Simulation summary

| Crystal | Space group | System | Theory | Remark | Result | measured |
|---|---|---|---|---|---|---|
| ScSi$_2$NbO$_8$ | No. 82 | - | mTASK | - | calculated largest spacing between adjacent energy levels near the Fermi level 3.819 eV; calculated HOMO-LUMO gap 3.819 eV | - |
| M-YTaO4 | C2/c | Re substituting for Ta, 1 in 4 | HSE06 | - | calculated largest spacing between adjacent energy levels near the Fermi level 2.369 eV; calculated HOMO-LUMO gap 2.369 eV; net spin magnetic moment per cell 2 μ_B; maximum site-projected spin moment 1.016 μ_B | undoped YTaO4 (C2/c): band gap 5.0 eV (transmittance) |
| LiH$_2$AsOF$_6$ | No. 74 | neutral lithium-site vacancy (V$_{Li}$), periodic cell with 44 atoms | DD-RSH-CAM | - | calculated largest spacing between adjacent energy levels near the Fermi level 5.539 eV; calculated HOMO-LUMO gap 4.043 eV; net spin magnetic moment per cell 1 μ_B | - |
| PtS | P42/m | Bi substituting for Pt (site 1 of 3), 12.5% Bi | HSE06 | - | calculated largest spacing between adjacent energy levels near the Fermi level 0.253 eV; calculated HOMO-LUMO gap 0.000 eV | undoped PtS (P42/mmc): band gap 0.64 eV (thermal gap) |
| Mg$_3$Nb$_2$O$_7$F | No. 8 | far configuration | HSE06 | - | calculated largest spacing between adjacent energy levels near the Fermi level 3.115 eV; calculated HOMO-LUMO gap 2.276 eV; net spin magnetic moment per cell 2 μ_B; maximum site-projected spin moment 0.707 μ_B | - |
| strontium trisulfide | No. 41 | - | r²SCANh | - | calculated largest spacing between adjacent energy levels near the Fermi level 2.032 eV; calculated HOMO-LUMO gap 2.032 eV | - |
| BaSrTe2 | P4/mmm | neutral Sr-on-Ba antisite, 32-atom cell | HSE06 | - | calculated largest spacing between adjacent energy levels near the Fermi level 2.423 eV; calculated HOMO-LUMO gap 2.423 eV | - |
| Sc2C3N6 | C2/m | neutral Sc vacancy, 33-atom cell | DD-r²SCANH | - | calculated largest spacing between adjacent energy levels near the Fermi level 1.705 eV; calculated HOMO-LUMO gap 0.846 eV; net spin magnetic moment per cell 3 μ_B; maximum site-projected spin moment 0.270 μ_B | - |
| rubidium telluride RbTe | No. 55 | - | HSE06 | - | calculated largest spacing between adjacent energy levels near the Fermi level 1.690 eV; calculated HOMO-LUMO gap 1.690 eV | - |
| Hg5O4Br2 | Ibam | - | r²SCAN | - | calculated largest spacing between adjacent energy levels near the Fermi level 0.396 eV; calculated HOMO-LUMO gap 0.396 eV | - |
| B8 barium monoxide | - | lutetium-on-barium substitution (Lu$_{Ba}$), 12.5% Lu-doped | LAK | doubtful | calculated largest spacing between adjacent energy levels near the Fermi level 3.031 eV | undoped BaO (Fm-3m): band gap 4.2 eV (single crystal) |
| ReSSe | I-4m2 | Br substituting for S, 1 in 8 | LDA+SOC | doubtful: the moment doesn't fit the electron count, so bands are partly filled on this k-mesh | calculated largest spacing between adjacent energy levels near the Fermi level 0.204 eV; calculated HOMO-LUMO gap 0.000 eV | undoped ReSSe (alloy, P-1): optical gap 1.39 eV (exciton peak in optical absorption) |
| Sb$_2$Se$_2$Te | No. 160 | - | r²SCAN+D3(BJ) | - | calculated largest spacing between adjacent energy levels near the Fermi level 0.548 eV; calculated HOMO-LUMO gap 0.548 eV | - |
| lithium rhodium hydride Li$_3$RhH$_4$ | No. 63 | neutral lithium self-interstitial (Li$_{i}$), periodic cell with 48 atoms | r²SCAN | - | calculated largest spacing between adjacent energy levels near the Fermi level 0.522 eV; calculated HOMO-LUMO gap 0.000 eV | - |
| Cd$_3$Hg$_3$S$_5$Te | No. 8 | neutral sulfur-site vacancy (V$_{S}$) (site 3 of 3), periodic cell with 36 atoms | LDA | - | calculated largest spacing between adjacent energy levels near the Fermi level 0.773 eV; calculated HOMO-LUMO gap 0.773 eV | - |
| zirconium titanium oxide ZrTi$_3$O$_8$ | No. 115 | - | HSE06 | - | calculated largest spacing between adjacent energy levels near the Fermi level 3.596 eV; calculated HOMO-LUMO gap 3.596 eV | - |